DFT results

Compound	Space group	System	Theory	Remark	Result	observed
awaruite (Ni3Fe)	-	-	DFT-PBEsol	-	calculated VBM–CBM gap 0.00 eV	-
SrBiO3	R3	-	DFT-PBEsol	-	elastic constant C44 39.97 GPa; Poisson's ratio from the Hill-averaged bulk and shear moduli 0.326; longitudinal sound velocity v_l (polycrystalline) 4.506 km s⁻¹; shear sound speed (polycrystalline) 2.289 km s⁻¹; Debye temperature derived from elastic moduli 301.0 K	-
KNaCdSnS4	I-4	-	DFT-PBEsol	-	Debye temperature derived from elastic moduli 194.1 K	-
Sc3FeIn3Ge2	P-62m	(10-10) surface, 12.2 Å film	DFT-PBEsol	-	avg. NN distance r_NN 2.689 Å; slab thickness d between the centres of the outermost atoms 10.41 Å; smallest interatomic separation 2.567 Å	-
NaBa2RuO6(110)	Fm-3m	d_slab = 8.7 Å	r²SCAN+rVV10	doubtful: it includes the strain energy of another functional's geometry	surface energy σ 0.90 J m⁻²	-
NpPd5Al2	Fmmm	-	DFT-r2SCAN	doubtful: the cell isn't fully relaxed	DOS within ~0.4 eV of E_F 0.451 states/eV per atom; max. atomic spin moment m_s 3.703 Bohr magnetons	-
InSb2Te4	-	sheet	DFT-r2SCAN	-	workfunction 4.63 eV	-
Ga3AlNP3	P3m1	In substituting for Ga (next to 1 N), 1 in 12	DFT-HSE06	-	calculated largest energy gap near the Fermi level 0.259 eV; calculated ε(lowest unoccupied) − ε(highest occupied) 0.259 eV	-
PdAg2(001)	I4/mmm	d_slab = 17.8 Å	SCAN+rVV10	-	surface energy σ 1.31 J m⁻²	-
TiTaAlN	P-6m2	-	HSE12s+SOC	-	calculated VBM–CBM gap 0.00 eV	-
CoNi3	P4/mmm	(110) surface, 3.5 Å film	DFT-PBEsol	-	surface energy σ 2.66 J m⁻²	-
SrCa2O3	P-3m1	-	DFT-HSE06	-	calculated largest energy gap near the Fermi level 4.993 eV; calculated ε(lowest unoccupied) − ε(highest occupied) 4.993 eV	-
Y8Ge3TeSe4	R-3m	Br on the Se site (site 1 of 2), 1 out of 8	DFT-PBEsol	-	DOS within ~0.4 eV of E_F 0.294 states/eV per atom	-
CaVGe3	P63/mmc	-	GAM	-	DOS within ~0.2 eV of E_F 0.437 states/eV per atom	-
α-Ga2O3	R-3c	(0001) surface, 6.7 Å film	DFT-r2SCAN	-	avg. NN distance r_NN 1.865 Å; slab thickness d between the centres of the outermost atoms 4.559 Å; smallest interatomic separation 1.779 Å	-
LaCoAl6	P4/mmm	-	DFT-r2SCAN	-	DOS within ~0.4 eV of E_F 0.380 states/eV per atom	-
Ge2MnSe4	R-3m	Ti on the Mn site, 1 out of 4	r²SCAN+rVV10	-	DOS within ~0.4 eV of E_F 0.327 states/eV per atom; spin polarisation in the vicinity of the Fermi level 43.88 %; total magnetization of the cell 10.99 Bohr magnetons; max. atomic spin moment m_s 3.960 Bohr magnetons	-
La2STe2	Cmc21	(010) surface, 8.8 Å film	N12-SX	-	E_vac − E_CBM 2.10 eV	-
AuCu2Zn	Pmmm	-	DFT-HSE06	-	DOS within ~0.2 eV of E_F 0.239 states/eV per atom; Fermi-surface average of v_F 11.69 10⁵ m/s	-
InTaO4 (indium tantalate)	Cmmm	-	DFT-HSE06	-	mean atomic volume 12.3 Å³ per atom	InTaO4 (P2/c): volume 11.98 Å³/atom (diffraction)
Sc4TeSe	P21/m	Zr on the Sc site (11-fold site), 1 out of 16	DFT-PBEsol	-	DOS within ~0.4 eV of E_F 0.959 states/eV per atom	-
Hf2Nb2CN3	P2/m	neutral C vacancy, supercell of 32 atoms	DFT-HSE06	-	DOS within ~0.4 eV of E_F 0.306 states/eV per atom	-
Mo4Al3	I4/mmm	Mn substituting for Mo (next to 6 Al and 8 Mo), 1 in 20	DFT-PBEsol	-	DOS within ~0.4 eV of E_F 0.553 states/eV per atom	-
LiSrBO3	P21/c	Ge on the B site, 1 out of 4	rev-vdW-DF2	-	total magnetization of the cell 1 Bohr magnetons; max. atomic spin moment m_s 0.251 Bohr magnetons	-
Au4Ag5In	-	(100) film, about 7 Å thick (on the ordered crystal's own axes), with Pt for the outermost Ag	vdW-DF-C09	doubtful	workfunction 5.11 eV	-
Pt2CuGa	I4/mmm	-	DFT-PBEsol	-	elastic constant C13 190.4 GPa; elastic constant C33 266.9 GPa; elastic constant C44 84.50 GPa; Poisson's ratio from the Hill-averaged bulk and shear moduli 0.356; longitudinal sound velocity v_l (polycrystalline) 4.470 km s⁻¹; shear sound speed (polycrystalline) 2.115 km s⁻¹	-
CsRbHCl	R3m	(11-20) surface, 9.1 Å film	DFT (LDA)	-	E_vac − E_CBM 1.16 eV	-
Ba2Rh3PdSb4	C222	As substituting for Sb (site 2 of 3), 1 in 12	DFT-r2SCAN	-	DOS within ~0.4 eV of E_F 0.604 states/eV per atom	-
Ag2TlAlS4	I-4	-	DFT-HSE06	-	calculated VBM–CBM gap 1.66 eV	-
MgFeRhPt	F-43m	-	PET-OMat-S (machine-learned potential)	-	bulk modulus K 153 GPa	-
Pb7S4Se3	P1	neutral Se-on-Pb antisite defect (site 3 of 7), supercell of 28 atoms	DFT (LDA)	doubtful	total magnetization of the cell 0.167 Bohr magnetons; max. atomic spin moment m_s 0.094 Bohr magnetons	-
BaRhIrSn2(100)	I-4m2	d_slab = 8.9 Å	DFT-r2SCAN	-	surface energy σ 0.98 J m⁻²	-